Task: estimate the PET-OMAD-S+D3(BJ) (machine-learned potential) result for BiYNa$_2$Te$_4$ [P2/m, no. 10] ((100) in-plane biaxial strain of +2%).
Answer: volume per atom 30.0 Å³/atom

Task: estimate the rigid-ion Morse (force field) result for Ba6ZrO8 [Fm-3m].
Answer: volume per atom 21.1 Å³/atom

Q: What does EAM (force field) give for hcp iron [P6$_3$/mmc, no. 194] ((11$\bar{2}$0) in-plane biaxial strain of -1.5%)?
A: The volume per atom is 12.2 Å³/atom.
In experiments on unstrained Fe (Im-3m), the volume is 11.84 Å³/atom (diffraction).

Q: What does HSE06 give for Ga$_3$In$_2$As$_2$Sb$_3$ [R3m, no. 160] ((10$\bar{1}$0) in-plane biaxial strain of -1%)?
A: The volume per atom is 28.4 Å³/atom.

Q: What does PBEsol give for LaYTl2S4 [P2/m] (+1.6% biaxial strain in the (001) plane)?
A: The volume per atom is 27.0 Å³/atom.

Q: What does PBEsol+D3(BJ) give for SbN$_2$SeS [C2/m, no. 12]?
A: The volume per atom is 22.4 Å³/atom.

Q: What does MACE-MPA-0 (machine-learned potential) give for CdAu$_2$GeSeSTe$_2$ [Cm, no. 8]?
A: The volume per atom is 28.8 Å³/atom.

Task: estimate the MS-B86bl result for GaIn$_3$Y$_4$Se$_2$ [Pm, no. 6] (under uniaxial strain of +2.4% in the [010] direction).
Answer: volume per atom 25.3 Å³/atom

Q: What does r2SCAN+rVV10 give for palladium diantimonide (PdSb$_2$) [Pnnm, no. 58]?
A: The volume per atom is 23.7 Å³/atom.
When PdSb2 (Pa-3) is measured, the volume is 22.45 Å³/atom (diffraction).

Q: What does r2SCAN give for AuRbICl [R3m, no. 160]?
A: The volume per atom is 50.4 Å³/atom.

Q: What does LDA give for MgRb$_2$CsBr$_5$ [Immm, no. 71] ((100) in-plane biaxial strain of +0.75%)?
A: The volume per atom is 34.9 Å³/atom.

Q: What does PBEsol give for tungsten digermanide (WGe$_2$) [I4/mmm, no. 139]?
A: The volume per atom is 14.9 Å³/atom.

Q: What does HISS give for SnZnNa$_2$SeTe$_3$ [Cm, no. 8]?
A: The volume per atom is 33.8 Å³/atom.

Q: What does optPBE-vdW give for ScRuNiIn [F-43m]?
A: The volume per atom is 16.3 Å³/atom.

Task: estimate the r2SCAN result for Al5N2AsSb2 [R3m].
Answer: volume per atom 18.6 Å³/atom

Task: estimate the HSEsol result for tetragonal CuSrO$_2$ (under uniaxial strain of +0.75% in the [100] direction).
Answer: volume per atom 12.8 Å³/atom

Task: estimate the HSE06 result for Cu$_2$MgGeSe$_4$ [I$\bar{4}$2m, no. 121] (under uniaxial strain of -3% in the [001] direction).
Answer: volume per atom 22.6 Å³/atom

Q: What does r2SCAN give for NbP [I41md]?
A: The volume per atom is 15.9 Å³/atom.

Q: What does PBEsol give for WNa$_3$O$_3$F$_3$ [R3, no. 146] (under uniaxial strain of -1.2% in the [0001] direction)?
A: The volume per atom is 13.3 Å³/atom.

Task: estimate the Stillinger-Weber (force field) result for Cd$_5$S$_3$SeTe [Imm2, no. 44].
Answer: volume per atom 27.0 Å³/atom

Q: What does PET-OMat-S+D3(BJ) (machine-learned potential) give for Ag$_2$TeI$_6$ [R$\bar{3}$, no. 148]?
A: The volume per atom is 34.4 Å³/atom.

Q: What does LDA give for Ta$_2$Zr [Fd$\bar{3}$m, no. 227]?
A: The volume per atom is 19.1 Å³/atom.

Task: estimate the PET-OMat-S (machine-learned potential) result for hexagonal CoMnGe ((10$\bar{1}$0) in-plane biaxial strain of +2.4%).
Answer: volume per atom 12.7 Å³/atom

Task: estimate the PBEsol result for MoMnTa$_8$ [P$\bar{1}$, no. 2] (at p = 5 GPa).
Answer: volume per atom 16.3 Å³/atom

Q: What does r2SCAN+D3(BJ)+SOC give for SnTiS$_2$Se$_2$ [P$\bar{3}$m1, no. 164] (at p = 6 GPa)?
A: The volume per atom is 20.0 Å³/atom.

Task: estimate the r2SCAN result for Al$_2$BP$_3$ [Imm2, no. 44] ((001) in-plane biaxial strain of +0.75%).
Answer: volume per atom 17.4 Å³/atom

Task: estimate the HSE06 result for Fe$_5$Hf [F$\bar{4}$3m, no. 216] (under uniaxial strain of +1.2% in the [110] direction).
Answer: volume per atom 13.9 Å³/atom

Task: estimate the HSE06 result for GaPdZr [P$\bar{6}$m2, no. 187].
Answer: volume per atom 17.2 Å³/atom

Q: What does PBEsol give for VMo [Fd-3m]?
A: The volume per atom is 14.1 Å³/atom.

Task: estimate the HISS+SOC result for BaZnOTe [P3m1].
Answer: volume per atom 25.6 Å³/atom

Task: estimate the LDA result for 1T-TiSe2 [P-3m1] (-1.2% uniaxial strain along [1-100]).
Answer: volume per atom 19.7 Å³/atom
Experimentally, unstrained TiSe2 (P-3m1) has a volume of 21.60 Å³/atom (diffraction).

Q: What does HSE06 give for InB$_3$SbAs$_3$ [Pm, no. 6]?
A: The volume per atom is 17.8 Å³/atom.